Computed values

Q: What does PBEsol give for Al5N2As3 (#160)?
A: The volume is 17.3 Å³ per atom.

Task: estimate the SOGGA result for Ir6Cu3Mg2Zn (Cmm2).
Answer: volume 13.8 Å³ per atom

Task: estimate the PBEsol result for La2MnCoSi6 (#38) (-1.5% biaxial strain in the (001) plane).
Answer: volume 16.4 Å³ per atom

Task: estimate the PBEsol result for La4CoIr3Ge4 (#121).
Answer: volume 21.0 Å³ per atom

Q: What does CHGNet 0.3.0 (machine-learned potential) give for Sr2Bi2O7 (#74) (-0.8% uniaxial strain along [001])?
A: The volume is 15.7 Å³ per atom.

Task: estimate the HSE06 result for ordered Zr2Fe2Al0.5Ga0.5 (#12).
Answer: volume 15.9 Å³ per atom

Q: What does MS-PBEl give for Rb2Cd2F4BrCl (#107)?
A: The volume is 25.5 Å³ per atom.

Q: What does PBEsol give for NbWAl (#74)?
A: The volume is 16.3 Å³ per atom.

Q: What does PET-OMAD-S (machine-learned potential) give for ordered In0.25Ga0.25Al0.5P (#111) (+0.8% uniaxial strain along [001])?
A: The volume is 21.6 Å³ per atom.

Q: What does WC give for Heusler MgPd2Sb?
A: The volume is 17.2 Å³ per atom.

Q: What does HISS give for ordered Sr0.5Ca0.5YAu2Zn2 (#12) (-1.2% biaxial strain in the (001) plane)?
A: The volume is 22.4 Å³ per atom.

Task: estimate the EAM (force field) result for CoNiPd (#44).
Answer: volume 12.5 Å³ per atom

Task: estimate the HSE06 result for AgCu5 (#189).
Answer: volume 13.0 Å³ per atom

Experimentally, S (Fddd) has a volume of 26.15 Å³/atom (293 K, diffraction).
Task: estimate the HSE06+D3(BJ) result for sulphur (#12).
Answer: volume 22.9 Å³ per atom

Q: What does r2SCAN-L give for perovskite Ti3AlC?
A: The volume is 14.4 Å³ per atom.

Q: What does SevenNet-l3i5 (machine-learned potential) give for Mg2Pt3Si (R-3m)?
A: The volume is 16.4 Å³ per atom.

Q: What does PBEsol give for ordered Sc2Se1.5S0.5Te (#5)?
A: The volume is 25.4 Å³ per atom.

Q: What does SCAN+rVV10 give for BAlAs2 (#25) (+1.5% biaxial strain in the (001) plane)?
A: The volume is 18.1 Å³ per atom.

Q: What does HISS give for ordered Ta0.5Nb1.5Ni (#38) (-1.6% biaxial strain in the (100) plane)?
A: The volume is 15.1 Å³ per atom.

Q: What does SevenNet-0 (machine-learned potential) give for Cs2RbMg3H9 (#166) (-1% uniaxial strain along [11-20])?
A: The volume is 16.3 Å³ per atom.

Q: What does PBEsol give for SrSnZnSb2 (#36)?
A: The volume is 28.1 Å³ per atom.

Q: What does rVV10 give for 2H-tungsten telluride (-0.8% uniaxial strain along [0001])?
A: The volume is 26.5 Å³ per atom.

Q: What does HSE06 give for ordered BaSe0.5S0.5 (#123)?
A: The volume is 34.7 Å³ per atom.

Q: What does PBEsol give for YPtAu2 (#123)?
A: The volume is 18.4 Å³ per atom.

Q: What does PBEsol give for Sr2BiSbO6 (#148)?
A: The volume is 14.7 Å³ per atom.

In the lab, unstrained Ag (Fm-3m) shows a volume of 16.87 Å³/atom (diffraction).
Task: estimate the EAM (force field) result for Ag (Fm-3m) (-0.75% biaxial strain in the (110) plane).
Answer: volume 17.0 Å³ per atom

Task: estimate the LDA result for digallium tritelluride (#9).
Answer: volume 29.6 Å³ per atom

Task: estimate the LDA result for HgBe3S2Se2 (#25) (-0.8% biaxial strain in the (001) plane).
Answer: volume 17.4 Å³ per atom

In experiments on TeSeO4 (P1), the volume is 15.14 Å³/atom (diffraction).
Q: What does PBEsol give for TeSeO4 (#46)?
A: The volume is 15.5 Å³ per atom.

Task: estimate the TM result for YCoP2 (#119).
Answer: volume 16.1 Å³ per atom

Task: estimate the PBEsol result for Ti3CuAl2 (#156).
Answer: volume 15.6 Å³ per atom

Task: estimate the PET-MAD-S 1.6+D3(BJ) (machine-learned potential) result for InAl2PAs2 (#44) (at 0.5 GPa).
Answer: volume 23.2 Å³ per atom